PBE gives TiAl2 (Cmmm) (-3.6% biaxial strain in the (001) plane, other dimensions held) a mean distance to the nearest neighbour of 2.656 Å, a shortest distance from Ti to its first shell of neighbours of 2.645 Å and a longest distance from Ti to its first shell of neighbours of 2.881 Å. PBEsol predicts that Nb$_{2}$Co$_{2}$CuAg (Pmma, orthorhombic) (+4.5% shear strain between [100] and [010]) has a mean distance to the nearest neighbour of 2.476 Å, a shortest distance from Ag to its first shell of neighbours of 2.481 Å and a longest distance from Ag to its first shell of neighbours of 2.536 Å. PBE+D3(BJ) gives MgPbO$_{2}$ (P4mm, tetragonal) (on the lattice of MgSnO2) a mean distance to the nearest neighbour of 2.060 Å and a mean distance from the Pb site to its 4 nearest neighbours of 2.307 Å. PBE gives BaAgAs (P6$_{3}$/mmc, hexagonal) (+1.5% uniaxial strain along [0001], other dimensions held) a mean distance to the nearest neighbour of 2.975 Å, a shortest distance from As to its first shell of neighbours of 2.691 Å and a longest distance from As to its first shell of neighbours of 2.691 Å. PBEsol gives an ultrathin sheet of VTe$_{2}$ (on the lattice of CrTe2) a mean distance to the nearest neighbour of 2.655 Å, a height between the outermost atoms of 3.474 Å and a mean distance from the V site to its 6 nearest neighbours of 2.685 Å. LDA predicts that PdNiGeSi (Pm) (+1.8% shear strain between [100] and [010]) has a mean distance to the nearest neighbour of 2.336 Å, a shortest distance from Ge to its first shell of neighbours of 2.355 Å and a longest distance from Ge to its first shell of neighbours of 2.805 Å. r2SCAN+D3(BJ) predicts that ZrSnS3Se (P3m1) (+1.5% biaxial strain in the (0001) plane, other dimensions held) has a mean distance to the nearest neighbour of 2.603 Å, a shortest distance from Sn to its first shell of neighbours of 2.595 Å and a longest distance from Sn to its first shell of neighbours of 2.596 Å. PBEsol predicts that MnCo$_{4}$Ni$_{3}$ (P-4m2, tetragonal) (+3% biaxial strain in the (100) plane, other dimensions held) has a mean distance to the nearest neighbour of 2.460 Å, a shortest distance from Mn to its first shell of neighbours of 2.516 Å and a longest distance from Mn to its first shell of neighbours of 2.603 Å. PBE gives Zr$_{2}$PbSiO$_{8}$ (I-4, tetragonal) (on the lattice of Zr2GeSiO8) a mean distance to the nearest neighbour of 1.871 Å and a mean distance from the Pb site to its 4 nearest neighbours of 2.039 Å. PBEsol gives CdSiN$_{2}$ (R3m, rhombohedral) (on the lattice of ZnSiN2) a mean distance to the nearest neighbour of 1.759 Å and a mean distance from the Cd site to its 4 nearest neighbours of 2.049 Å. r2SCAN gives Ga$_{2}$AlPSb$_{2}$ (P3m1, trigonal) (+2.25% biaxial strain in the (0001) plane, other dimensions held) a mean distance to the nearest neighbour of 2.543 Å, a shortest distance from Sb to its first shell of neighbours of 2.648 Å and a longest distance from Sb to its first shell of neighbours of 2.687 Å. PBE gives CsW2O6 (Fd-3m) (+2% biaxial strain in the (001) plane, other dimensions held) a mean distance to the nearest neighbour of 2.114 Å, a shortest distance from Cs to its first shell of neighbours of 3.316 Å and a longest distance from Cs to its first shell of neighbours of 3.394 Å. PBEsol predicts that K$_{2}$TaNbO$_{6}$ (Amm2, orthorhombic) (+1.5% biaxial strain in the (001) plane, other dimensions held) has a mean distance to the nearest neighbour of 2.141 Å, a shortest distance from Nb to its first shell of neighbours of 1.917 Å and a longest distance from Nb to its first shell of neighbours of 2.094 Å. PBEsol gives Si4GeC2Sn (Pm) (+4.5% biaxial strain in the (100) plane, other dimensions held) a mean distance to the nearest neighbour of 2.017 Å, a shortest distance from Sn to its first shell of neighbours of 2.253 Å and a longest distance from Sn to its first shell of neighbours of 2.253 Å. LDA gives γ-P$_{3}$N$_{5}$ (Imm2, orthorhombic) (-3.6% biaxial strain in the (001) plane, other dimensions held) a mean distance to the nearest neighbour of 1.648 Å, a shortest distance from N to its first shell of neighbours of 1.561 Å and a longest distance from N to its first shell of neighbours of 1.701 Å. PBE gives WO$_{3}$ (Pm-3m, cubic) a mean distance to the nearest neighbour of 1.911 Å, a lattice constant a of 3.821 Å and a mean distance from the W site to its 6 nearest neighbours of 1.911 Å. As measured, it has a = 3.772 Å (powder). PBEsol predicts that an ultrathin sheet of VCrCl$_{6}$ (+0.5% uniaxial strain in its plane, at right angles to a shortest lattice vector) (remark: doubtful: the cells may differ in a second way, such as a distortion that only some of them made, so their differences needn't come from the stated change) has a mean distance to the nearest neighbour of 2.327 Å, a height between the outermost atoms of 2.693 Å, a shortest distance from Cl to its first shell of neighbours of 2.323 Å, a longest distance from Cl to its first shell of neighbours of 2.366 Å and a transverse strain in the plane of 0.216 %. PBEsol predicts that ordered Ta$_{0.5}$Nb$_{0.5}$P (Pc, monoclinic) (+3% biaxial strain in the (001) plane, other dimensions held) has a mean distance to the nearest neighbour of 2.553 Å, a shortest distance from P to its first shell of neighbours of 2.551 Å and a longest distance from P to its first shell of neighbours of 2.588 Å. PBE predicts that YPO4 (I41/amd) (on the lattice of YAsO4) has a mean distance to the nearest neighbour of 1.719 Å and a mean distance from the P site to its 4 nearest neighbours of 1.577 Å. PBEsol predicts that half-Heusler ErNiSb (-2.25% biaxial strain in the (001) plane, other dimensions held) has a mean distance to the nearest neighbour of 2.669 Å, a shortest distance from Er to its first shell of neighbours of 2.669 Å and a longest distance from Er to its first shell of neighbours of 2.669 Å. PBE gives ordered Si$_{3.5}$Ge$_{0.5}$C$_{3}$ (Imm2, orthorhombic) (+1.6% uniaxial strain along [001], other dimensions held) a mean distance to the nearest neighbour of 1.944 Å, a shortest distance from C to its first shell of neighbours of 1.890 Å and a longest distance from C to its first shell of neighbours of 1.999 Å. r2SCAN gives Ti3ZrNb2N6 (P3m1) (on the lattice of Hf3ZrNb2N6) a mean distance to the nearest neighbour of 2.222 Å and a mean distance from the Ti site to its 6 nearest neighbours of 2.211 Å. PBEsol predicts that Sn$_{2}$ZrNbO$_{6}$ (Pmm2, orthorhombic) (on the lattice of Ge2ZrNbO6) has a mean distance to the nearest neighbour of 2.034 Å and a mean distance from the Sn site to its 4 nearest neighbours of 2.408 Å. PBE predicts that orthorhombic BaI$_{2}$ (+4.5% biaxial strain in the (001) plane, other dimensions held) has a mean distance to the nearest neighbour of 3.548 Å, a shortest distance from I to its first shell of neighbours of 3.511 Å and a longest distance from I to its first shell of neighbours of 3.747 Å.